With DFT-HSE06, we obtain for LaAu4In (F-43m) a bulk modulus of 105 GPa. With DFT-PBEsol, we obtain for Pt2Cu2Al (I4/mmm) a density of states within about 0.2 eV of the Fermi level of 0.218 states/eV per atom, a shear modulus (Hill average) of 67.98 GPa, a Young's modulus (Hill average) of 183.4 GPa, an elastic constant C11 of 316.5 GPa, an elastic constant C12 of 128.0 GPa and an elastic constant C13 of 186.8 GPa. Calculations on Nb4TaC2N3 (P-6m2) with mBEEF yield a density of states within about 0.2 eV of the Fermi level of 0.413 states/eV per atom. With DFT (LDA), we obtain for TiWS2Te2 (P-6m2) a net magnetic moment of 0.00 μB per atom. Calculations on K2MnCl4Br2 (I4/mmm) (+1.2% biaxial strain in the (001) plane) with MACE-MPA-0 (machine-learned potential) (remark: without LO-TO splitting) yield a highest zone-center phonon frequency of 322 cm⁻¹. Calculations on MgGeN2 (R-3m) (+1.5% biaxial strain in the (10-10) plane) with PET-OMAD-S (machine-learned potential) yield a mean lattice thermal conductivity at 300 K of 16.64 W/(m K), a lattice thermal conductivity across the c axis at 300 K of 18.67 W/(m K), a lattice thermal conductivity along the c axis at 300 K of 12.59 W/(m K) and a mean lattice thermal conductivity at 300 K with a single isotope of each element of 17.44 W/(m K). With DFT-HSE06, we obtain for Sr3SeTe2 (P-3m1) (on the lattice of Ba3SeTe2) a computed band gap of 2.77 eV. With MEAM (force field), we obtain for TiAl3 (P-1) a volume of 16.4 Å³ per atom. With PET-MAD-S 1.6 (machine-learned potential), we obtain for GeF3 (Fm-3m) a volume of 16.6 Å³ per atom. With DFT-PBEsol, we obtain for Al4P3As (R3m) (-0.5% biaxial strain in the (0001) plane) (remark: without LO-TO splitting) a highest zone-center phonon frequency of 457 cm⁻¹. With PET-OMAD-S+D3(BJ) (machine-learned potential), we obtain for Sn3SeS5 (R3) (remark: without LO-TO splitting) a highest zone-center phonon frequency of 326 cm⁻¹. Calculations on YNi3Al2 (Cmmm) with PET-OMat-S (machine-learned potential) yield a bulk modulus of 122 GPa. Calculations on MgYAuGa (F-43m) (+1% uniaxial strain along [110]) with TM yield a volume of 20.0 Å³ per atom. With DFT-HSE06, we obtain for BaLaNO (R3m) (+0.5% biaxial strain in the (10-10) plane) a computed smallest direct gap of 1.969 eV, an energy relative to the unstrained cell of 0.288 meV/atom and a mean in-plane stress, positive in tension of 0.532 GPa. Calculations on hcp metallic lead (started as hcp) with WC yield a density of states within about 0.2 eV of the Fermi level of 0.536 states/eV per atom and a mean Fermi velocity of 11.92 10⁵ m/s. With r²SCAN+rVV10, we obtain for CdAlSiN3 (P2_1) a mean electron effective mass of 0.35 electron masses. With SevenNet-0 (machine-learned potential), we obtain for BaLaAu2Sn2 (P-3m1) (+0.5% uniaxial strain along [0001]) an energy relative to the unstrained cell of 0.056 meV/atom and a uniaxial stress, positive in tension of 0.124 GPa. With TASK, we obtain for LuScTi2O7 (C2) (remark: doubtful) a mean electron effective mass of 4.02 electron masses. With optPBE-vdW, we obtain for Sr2Cd2SiGe (P4mm) a formation energy of -0.41 eV per atom. With DFT-r2SCAN, we obtain for Ni3AgN (Pm-3m) a net magnetic moment of 0.23 μB per atom. With DFT-PBEsol, we obtain for Hf3Rh6Zn2Ga (Immm) (at 15 GPa) a volume of 14.0 Å³ per atom. With DFT-PBEsol, we obtain for chalcopyrite ZGP (-1.5% biaxial strain in the (001) plane, other dimensions held) an energy relative to the unstrained cell of 5.446 meV/atom and a mean in-plane stress, positive in tension of -3.055 GPa. With DFT-PBEsol, we obtain for In3P2As (Pmm2) a shear modulus (Hill average) of 30.31 GPa, a Young's modulus (Hill average) of 78.38 GPa, a Poisson's ratio (Hill average) of 0.293, a Vickers hardness (empirical estimate) of 4.577 GPa and a longitudinal speed of sound in a polycrystal of 4.519 km/s. With DFT-r2SCAN, we obtain for In2Al3As5 (I-4m2) a formation energy of -0.52 eV per atom. With DFT-PBEsol, we obtain for AgCdGaSe3 (Cm) a shear modulus (Hill average) of 16.43 GPa, a Young's modulus (Hill average) of 44.91 GPa, a Poisson's ratio (Hill average) of 0.367, a longitudinal speed of sound in a polycrystal of 3.702 km/s, a transverse speed of sound in a polycrystal of 1.699 km/s and an elastic Debye temperature of 193.3 K. Calculations on TaNiCu2 (P4/mmm) (on the lattice of TaNiAl2) with mBEEF yield a density of states within about 0.2 eV of the Fermi level of 0.737 states/eV per atom and a mean Fermi velocity of 3.664 10⁵ m/s. Calculations on Sc3As2S (P-3m1) with DFT (LDA) yield a density of states within about 0.2 eV of the Fermi level of 0.295 states/eV per atom. Calculations on Pb3SnSe3Te (R3m) (-2% biaxial strain in the (0001) plane) with r²SCAN+rVV10 yield a volume of 29.1 Å³ per atom. With LAK, we obtain for palladium (Pd) (+1.6% biaxial strain in the (110) plane) a volume of 16.6 Å³ per atom. As measured, unstrained Pd (Fm-3m) has a volume of 14.71 Å³/atom (diffraction). With PET-MAD-S 1.6 (machine-learned potential), we obtain for NaBiSeTe (R3m) a shear modulus (Hill average) of 18.57 GPa, a Young's modulus (Hill average) of 46.74 GPa, an elastic constant C11 of 64.66 GPa, an elastic constant C12 of 20.09 GPa, an elastic constant C13 of 19.97 GPa and an elastic constant C33 of 45.12 GPa. With DFT-PBEsol, we obtain for CaH4O2BrCl (Cm) (on the lattice of SrH4O2BrCl) (remark: without LO-TO splitting) a highest zone-center phonon frequency of 3475 cm⁻¹. With MACE-MPA-0+D3(BJ) (machine-learned potential), we obtain for Rb2CaCd2O4 (C2/m) (remark: without LO-TO splitting) a highest zone-center phonon frequency of 466 cm⁻¹.